Q: What does SevenNet-0 (machine-learned potential) give for AlGaS3 [Cc]?
A: The modulus of rigidity (Hill average) is 14.94 GPa, the modulus of elasticity (Hill average) is 37.89 GPa, the frequency of the highest optical mode at Γ in the computed cell is 454.6 cm-1, the E_mix (ref. Ga2S3 and Al2S3, both I41md) is 1.464 meV per atom, the Poisson's ratio νH in the Hill approximation is 0.268 and the longitudinal sound velocity vl (polycrystalline) is 4.305 km/s.

Task: estimate the GGA-PBEsol result for WCr3 [Fm-3m, cubic] (remark: doubtful).
Answer: density of states within about 0.4 eV of the Fermi energy 0.796 states/eV per atom

Task: estimate the r²SCAN+SOC result for NiAs-type SnCu [P63/mmc].
Answer: density of states within about 0.4 eV of the Fermi energy 0.318 states/eV per atom

Q: What does r²SCAN+SOC give for a palladium-on-copper substitution (next to 3 Ga and 6 La) in LaCuGa [P31m, trigonal] (1 in 18)?
A: The density of states within about 0.4 eV of the Fermi energy is 0.531 states/eV per atom.

Task: estimate the HSE06 result for the Hf2Nb3TiC6 (1 0 0) surface [C2/m, monoclinic] (9.5 Å film).
Answer: work function 3.55 eV

Q: What does r²SCAN give for a tin-on-zirconium substitution (site 4 of 4) in Zr5Te6 [P-3m1, trigonal] (1 in 15)?
A: The density of states within about 0.4 eV of the Fermi energy is 0.566 states/eV per atom.

Task: estimate the rVV10 result for a neutral selenium vacancy (site 3 of 4) in WMo3Se8 [Imm2, orthorhombic] (24-atom cell).
Answer: calculated largest energy gap near the Fermi level 0.234 eV and calculated HOMO-LUMO gap 0.234 eV

Q: What does DD-RSH-CAM give for a neutral calcium vacancy (site 2 of 2) in Ca4Sn3GeN8 [R-3m, rhombohedral] (32-atom cell) (remark: doubtful: the run may have ended in a false, metastable or unconverged electronic or spin state)?
A: The calculated largest energy gap near the Fermi level is 1.477 eV and the calculated HOMO-LUMO gap is 0.000 eV.

Task: estimate the vdW-DF-cx result for Au substituting for Ti in 1T-TiTe2 [P-3m1] (1 in 9).
Answer: density of states within about 0.4 eV of the Fermi energy 0.548 states/eV per atom

Q: What does HSE06 give for SrIn8 [I4/mmm]?
A: The calculated energy gap is 0.00 eV.

Task: estimate the LDA result for the KNaPH (11-20) surface [P3m1, trigonal] (7.4 Å film).
Answer: electron affinity (EA) 2.53 eV

Q: What does GGA-PBEsol give for a neutral sodium vacancy in Na2HgBr4 [Cmmm, orthorhombic] (28-atom cell) (remark: doubtful: the moment doesn't fit the electron count, so bands are partly filled on this k-mesh)?
A: The net magnetic moment of the simulation cell (spin only) is 0.855 μB and the max. atomic spin moment ms is 0.078 μB.

Task: estimate the GGA-PBEsol result for Mg2Cd3S4Se [R3m, rhombohedral].
Answer: V/N 24.5 Å³ per atom

Q: What does optB88-vdW give for hexagonal ZrO [P-62m] (remark: doubtful: the average over energy may be far from the value at the Fermi level itself, and can even change the other way)?
A: The density of states within about 0.4 eV of the Fermi energy is 0.096 states/eV per atom.

Q: What does GGA-PBEsol give for In4AlGaAs4Sb2 [C2/m, monoclinic]?
A: The mean Al–neighbor distance (6 nearest neighbors) is 2.660 Å and the mean Ga–neighbor distance (6 nearest neighbors) is 2.691 Å.

Task: estimate the r²SCAN result for Si3As4 [P-43m, cubic].
Answer: unit-cell edge length a 5.327 Å

Q: What does r²SCAN give for a cadmium-on-copper substitution in Ba2CuBiO6 [I4/mmm, tetragonal] (1 in 4) (remark: doubtful)?
A: The net magnetic moment of the simulation cell (spin only) is 0.057 μB and the max. atomic spin moment ms is 0.017 μB.

Q: What does GGA-PBEsol give for a neutral cobalt-on-scandium antisite defect in Sc2CoAl3 [P6_3/mmc, hexagonal] (36-atom cell, from the pure elements)?
A: The E_form is 1.70 eV.

Q: What does AM05 give for a neutral sulfur vacancy (6-fold site) in NaCdSbS3 [C2/c, monoclinic] (24-atom cell, from the pure elements) (remark: doubtful: it includes the strain energy of another functional's geometry)?
A: The E_form is 2.21 eV.

Experimentally, undoped SrRu2O6 (P-31m) has a band gap of 0.4 eV (single crystal, 10 K, Ru L3 RIXS).
Q: What does mBEEF give for a carbon-on-oxygen substitution in SrRu2O6 [P-31m, trigonal] (5.56% C)?
A: The calculated largest energy gap near the Fermi level is 0.340 eV.

Task: estimate the GGA-PBEsol result for the Ba2NbO4 (0 0 1) surface [I4/mmm, tetragonal] (6.6 Å film).
Answer: density of states within about 0.2 eV of the Fermi energy 0.544 states/eV per atom

Task: estimate the GGA-PBEsol result for the Cu2Al5 (1 0 1) surface [I4/mmm, tetragonal] (8.3 Å film).
Answer: work function 4.13 eV

Task: estimate the r²SCAN result for the CuBi3O6 (1 1 0) surface [P2/m, monoclinic] (12.6 Å film).
Answer: E_surf 0.41 J m-2

Q: What does r²SCAN give for NbPdSi [Pnma, orthorhombic]?
A: The V/N is 15.1 Å³ per atom.

Task: estimate the GGA-PBEsol result for the (110) surface of La4Sc [I4/mmm] (7.7 Å film).
Answer: calculated energy gap 0.00 eV

Task: estimate the r²SCAN result for a neutral tin vacancy (site 2 of 5) in Sn5Ge9Si2 [Cm, monoclinic] (48-atom cell, from the pure elements) (remark: doubtful).
Answer: E_form 0.20 eV

Task: estimate the GGA-PBEsol result for an indium-on-selenium substitution in Gd5Se2O10Br3 [C2/m, monoclinic] (1 in 4) (remark: doubtful: the run may have ended in a false, metastable or unconverged electronic or spin state).
Answer: net magnetic moment of the simulation cell (spin only) 71 μB

Q: What does PET-OMAD-S (machine-learned potential) give for B2NP [Pmc2_1, orthorhombic]?
A: The lowest ω_opt(Γ) (< 0 if imaginary) is 250.3 cm-1.

Q: What does HSE06 give for neutral interstitial gallium in SrAg3Ga [I4mm, tetragonal] (25-atom cell, from the pure elements) (remark: doubtful: it includes the strain energy of another functional's geometry)?
A: The E_form is 0.61 eV.

In the lab, InSe (layered, R3m) shows an electron affinity of 4.45 eV (few layers).
Task: estimate the SCAN+rVV10 result for a sheet of rhombohedral InSe (2 layers).
Answer: electron affinity (EA) 4.53 eV

Task: estimate the r²SCAN result for Y2PtAg [P4/mmm, tetragonal].
Answer: unit-cell edge length a 3.545 Å, unit-cell edge length c 7.133 Å, D_calc 8.903 g/cm^3, mean nearest-neighbour distance 3.050 Å and minimum nearest-neighbour distance 3.022 Å

Q: What does r²SCAN+rVV10 give for Pt5In3 [Pbam, orthorhombic] (remark: doubtful: it includes the strain energy of another functional's geometry)?
A: The ΔEf is -0.50 eV/atom.